Calculated properties

| Compound | Space group | Case | Method | Result | lab value |
|---|---|---|---|---|---|
| Sn2Si3Ge5 | R3m | - | PET-OMat-S (machine-learned potential) | Voigt–Reuss–Hill shear modulus 36.85 GPa; polycrystalline Young's modulus (Hill) 91.15 GPa; C11 110.0 GPa; C12 30.89 GPa; C13 28.78 GPa; C33 123.1 GPa | - |
| rock-salt barium telluride | Fm-3m, No. 225 | - | PBE | Voigt–Reuss–Hill shear modulus 16.59 GPa; polycrystalline Young's modulus (Hill) 41.71 GPa; C11 66.96 GPa; C12 9.49 GPa; C44 11.29 GPa | - |
| zinc-blende magnesia | - | - | MACE-MPA-0 (machine-learned potential) | Voigt–Reuss–Hill shear modulus 51.21 GPa; polycrystalline Young's modulus (Hill) 133.6 GPa; C11 146.9 GPa; C12 96.89 GPa; C44 82.42 GPa | MgO (cubic, Fm-3m): Young's modulus = 320 GPa; MgO (rock salt, Fm-3m): shear modulus = 130.3 GPa (single crystal, 300 K, Brillouin light scattering with XRD) |
| Sr₂NbSnO₆ | C2/m, No. 12 | - | SevenNet-l3i5 (machine-learned potential) | Voigt–Reuss–Hill shear modulus 53.87 GPa; polycrystalline Young's modulus (Hill) 140.7 GPa | - |
| Ga₅BP₆ | Cm, No. 8 | - | PET-MAD-S 1.6 (machine-learned potential) | Voigt–Reuss–Hill shear modulus 60.91 GPa; polycrystalline Young's modulus (Hill) 148.6 GPa; Poisson's ratio (Voigt–Reuss–Hill average) 0.220; empirical Vickers hardness estimate 9.197 GPa; polycrystalline longitudinal elastic wave velocity vl 6.458 km/s; transverse wave speed cT in a polycrystalline solid 3.869 km/s | - |
| Hf₂ZrCN₂ | P3m1, No. 156 | - | PET-OMAD-S (machine-learned potential) | Voigt–Reuss–Hill shear modulus 154.4 GPa; polycrystalline Young's modulus (Hill) 381.3 GPa; C11 437.9 GPa; C12 129.6 GPa; C13 155.1 GPa; C33 398.6 GPa | - |
| Cu2HgSiSe4 | I-4 | - | PET-MAD-S 1.6 (machine-learned potential) | Voigt–Reuss–Hill shear modulus 22.91 GPa; polycrystalline Young's modulus (Hill) 61.23 GPa; C11 81.42 GPa; C12 51.52 GPa; C13 53.33 GPa; C33 81.00 GPa | - |
| full-Heusler TaFe2Al | Fm-3m | - | PBEsol | Voigt–Reuss–Hill shear modulus 148.7 GPa; polycrystalline Young's modulus (Hill) 369.5 GPa; Poisson's ratio (Voigt–Reuss–Hill average) 0.242; polycrystalline longitudinal elastic wave velocity vl 6.414 km/s; transverse wave speed cT in a polycrystalline solid 3.741 km/s; Debye temperature from elastic constants 532.5 K | - |
| CoPdNi | P3m1, No. 156 | - | EAM (force field) | Voigt–Reuss–Hill shear modulus 55.83 GPa; polycrystalline Young's modulus (Hill) 150.1 GPa; C11 254.7 GPa; C12 122.7 GPa; C13 104.6 GPa; C33 268.8 GPa | - |
| AsSbI6 | R3 | - | PET-MAD-S 1.6+D3(BJ) (machine-learned potential) | Voigt–Reuss–Hill shear modulus 8.75 GPa; polycrystalline Young's modulus (Hill) 21.40 GPa; C11 28.88 GPa; C12 7.23 GPa; C13 5.63 GPa; C33 22.35 GPa | - |
| AlGa₂N₃ | P-3m1, No. 164 | on the lattice of AlSc2N3 | r²SCAN | Voigt–Reuss–Hill shear modulus 85.62 GPa; polycrystalline Young's modulus (Hill) 210.3 GPa; C11 343.3 GPa; C12 47.16 GPa; C13 -10.17 GPa | - |
| PdCoSn₂ | Pnnm, No. 58 | - | MACE-MPA-0 (machine-learned potential) | Voigt–Reuss–Hill shear modulus 31.77 GPa; polycrystalline Young's modulus (Hill) 86.34 GPa | - |
| WMoGe₂Si₂ | P4/mmm, No. 123 | - | MACE-MPA-0 (machine-learned potential) | Voigt–Reuss–Hill shear modulus 153.3 GPa; polycrystalline Young's modulus (Hill) 367.1 GPa; C11 409.0 GPa; C12 122.7 GPa; C13 89.69 GPa; C33 396.9 GPa | - |
| Be12Zr | I4/mmm | - | PET-OMAD-S (machine-learned potential) | Voigt–Reuss–Hill shear modulus 116.7 GPa; polycrystalline Young's modulus (Hill) 263.9 GPa; C11 323.1 GPa; C12 0.16 GPa; C13 44.09 GPa; C33 249.0 GPa | - |
| CdFeO₂ | P4/mmm, No. 123 | - | SevenNet-l3i5 (machine-learned potential) | Voigt–Reuss–Hill shear modulus 37.73 GPa; polycrystalline Young's modulus (Hill) 103.6 GPa; C11 253.0 GPa; C12 164.4 GPa; C13 73.46 GPa; C33 162.9 GPa | - |
| niobium phosphide (NbP) | I4₁md, No. 109 | - | LDA | Voigt–Reuss–Hill shear modulus 114.2 GPa; polycrystalline Young's modulus (Hill) 290.0 GPa; C11 358.6 GPa; C12 180.1 GPa; C13 134.9 GPa; C33 292.9 GPa | C11 = 350 GPa (tetragonal non-centrosymmetric, single crystal, 77 K, ultrasound pulse-echo), C33 = 270 GPa (tetragonal non-centrosymmetric, single crystal, 77 K, ultrasound pulse-echo) |
| ZrSiC2 | P63mc | - | SevenNet-0 (machine-learned potential) | Voigt–Reuss–Hill shear modulus 61.59 GPa; polycrystalline Young's modulus (Hill) 166.1 GPa; C11 287.9 GPa; C12 141.6 GPa; C13 119.0 GPa; C33 313.2 GPa | - |
| Ba2ScNbO6 | P4/mmm | - | PET-OMat-S (machine-learned potential) | Voigt–Reuss–Hill shear modulus 87.68 GPa; polycrystalline Young's modulus (Hill) 217.0 GPa; C11 274.9 GPa; C12 79.19 GPa; C13 77.66 GPa; C33 226.1 GPa | - |
| NbWMoSi6 | Imm2 | - | MACE-MPA-0 (machine-learned potential) | Voigt–Reuss–Hill shear modulus 162.6 GPa; polycrystalline Young's modulus (Hill) 396.9 GPa; Poisson's ratio (Voigt–Reuss–Hill average) 0.221; polycrystalline longitudinal elastic wave velocity vl 7.938 km/s; transverse wave speed cT in a polycrystalline solid 4.753 km/s; Debye temperature from elastic constants 651.6 K | - |
| CrMoN₂ | P-3m1, No. 164 | - | MACE-MPA-0 (machine-learned potential) | Voigt–Reuss–Hill shear modulus 191.5 GPa; polycrystalline Young's modulus (Hill) 497.1 GPa; C11 628.1 GPa; C12 268.4 GPa; C13 291.7 GPa; C33 755.3 GPa | - |
| Ti₃Nb₂C₂N₃ | R3m, No. 160 | - | MACE-MPA-0 (machine-learned potential) | Voigt–Reuss–Hill shear modulus 158.1 GPa; polycrystalline Young's modulus (Hill) 402.3 GPa; C11 511.3 GPa; C12 184.0 GPa; C13 208.5 GPa; C33 430.1 GPa | - |
| Hf₂TiCN₂ | P3m1, No. 156 | - | SevenNet-l3i5 (machine-learned potential) | Voigt–Reuss–Hill shear modulus 131.8 GPa; polycrystalline Young's modulus (Hill) 332.6 GPa; C11 414.2 GPa; C12 164.9 GPa; C13 142.7 GPa; C33 369.4 GPa | - |
| zinc-blende Si₀.₅Ge₀.₅ | F-43m, No. 216 | - | PET-OMat-S (machine-learned potential) | Voigt–Reuss–Hill shear modulus 53.24 GPa; polycrystalline Young's modulus (Hill) 128.3 GPa; relative energy E_rel (reference: Cm structure) 8.08 meV/atom | - |
| Ga₇N₂As₅ | R3m, No. 160 | - | SevenNet-l3i5 (machine-learned potential) | Voigt–Reuss–Hill shear modulus 23.57 GPa; polycrystalline Young's modulus (Hill) 63.21 GPa; C11 95.17 GPa; C12 58.37 GPa; C13 38.07 GPa; C33 138.5 GPa | - |